Crystal  Symmetry  System  Theory  Volume [Å³ per atom]  measured
HfAg5  P4/mmm  -  optB88-vdW  18.7  -
MgIr2Sn2  P-3m1  -  PBEsol  18.6  -
ordered TiMo0.5W0.5Ge2Si2  C222, orthorhombic  -  r²SCAN  14.6  -
Ge3SbGaTe6  R3m  -  r2SCAN+rVV10  28.2  -
ordered In0.5Al0.25Ga0.25As0.5Sb0.5  Pm, monoclinic  +1.5% (001) biaxial strain  LDA  28.2  -
CsCl-type AuMg  -  +0.75% (001) biaxial strain  r2SCAN+SOC  17.4  unstrained AuMg (Pm-3m): volume = 17.48 Å³/atom (diffraction)
beta-Ga2Se3  Cc  -  PET-OMAD-S+D3(BJ) (machine-learned potential)  23.0  volume = 24.56 Å³/atom (diffraction)
ZnHfO3  R-3, rhombohedral  -  LDA+U  11.0  -